Computed values

Cr7Al2 (space group P-3m1) | PET-OMat-S (machine-learned potential) | G$_{Hill}$: 83.48 GPa | E$_{Hill}$: 196.2 GPa | elastic stiffness coefficient c$_{11}$: 220.1 GPa | elastic stiffness coefficient c$_{12}$: 54.95 GPa | elastic stiffness coefficient c$_{13}$: 31.00 GPa | elastic stiffness coefficient c$_{33}$: 231.8 GPa
Ta$_5$V$_2$ (space group R-3m) | r2SCAN | mass density: 14.28 g/cc | average nearest-neighbor distance: 2.718 Å | lattice parameter a: 4.560 Å | lattice parameter c: 19.50 Å | average nearest-neighbor distance at the 8-coordinate V site: 2.762 Å
Zr$_3$Ni$_2$Ga (space group P4/mmm) | HSE06 (remark: without LO-TO splitting) | ω$_{max}$(Γ): 212 1/cm
CaScCu$_2$Si$_2$ (space group P-3m1) | PBEsol | elastic stiffness coefficient c$_{33}$: 104.1 GPa | elastic stiffness coefficient c$_{44}$: 45.70 GPa | isotropic Poisson ratio (VRH): 0.226 | longitudinal wave velocity of the polycrystalline aggregate: 6.079 km s⁻¹ | transverse acoustic velocity v$_T$ in polycrystalline form: 3.617 km s⁻¹ | θ$_D$ from the mean sound velocity: 462.7 K
LiThNS (space group R-3m), on the lattice of LiThNSe | PBEsol | low-frequency dielectric constant: 19.4
Nb$_2$Ni$_3$Co (space group R-3m) | optB88-vdW | N(E) within ~0.2 eV of E$_F$: 1.644 states/eV per atom
C40 CrSi2 (space group P6222), -3% biaxial strain in the (0001) plane | HSE06 | strain perpendicular to the (0001) plane: 1.648 %
hexagonal Gd2O3 (space group P-3m1), -3.6% biaxial strain in the (10-10) plane, other dimensions held | PBEsol+SOC | maximum local spin moment: 6.729 μB | maximum on-site orbital magnetic moment (absolute value): 0.015 μB
orthorhombic PbBr$_2$ | LDA | cell volume per atom: 28.2 Å^3/atom; vs lab value: volume = 30.34 Å³/atom (diffraction)
AuCd2GaTe4 (space group I-42m) | SevenNet-0 (machine-learned potential) | bulk modulus: 37 GPa
Mn$_3$Si (space group Pm-3n) | LDA | net spin moment: 0.26 μB per atom
InGeS$_3$ (space group C2/m), -3% biaxial strain in the (001) plane | rVV10 | cell volume per atom: 23.7 Å^3/atom
Cu$_2$CdGeSTe$_3$ (space group Cm) | r2SCAN | cell volume per atom: 26.2 Å^3/atom
InGaTe$_3$ (space group Cmc2$_1$), +3% uniaxial strain along [100] | r²SCAN+D3(BJ) | cell volume per atom: 32.5 Å^3/atom
ZnSiN2 (space group I-42d), -1% biaxial strain in the (110) plane | r2SCAN | energy relative to the unstrained structure: 2.927 meV atom⁻¹ | avg. in-plane stress (+ = tension): -4.629 GPa
Pt$_2$Ni$_2$CuRu$_3$ (space group Fmmm), -1% biaxial strain in the (001) plane | PBEsol | maximum first-shell Ru–neighbour separation r$_{max}$: 2.663 Å | strain perpendicular to the (001) plane: 1.206 %